Calculated properties

Task: estimate the LDA result for AlCuSe2 [P4_2/m].
Answer: volume per atom 23.3 Å³/atom
When AlCuSe2 (I-42d) is measured, the volume is 21.54 Å³/atom (diffraction).

Task: estimate the HSE06 result for BaSrCaFeS6 [F-43m].
Answer: volume per atom 23.7 Å³/atom

Q: What does rev-vdW-DF2 give for CuIr2Ag [P4/mmm]?
A: The volume per atom is 14.5 Å³/atom.

Task: estimate the r2SCAN result for CuS [Fm-3m].
Answer: volume per atom 14.3 Å³/atom
Experiment gives CuS (P63/mmc) a volume of 16.97 Å³/atom (diffraction).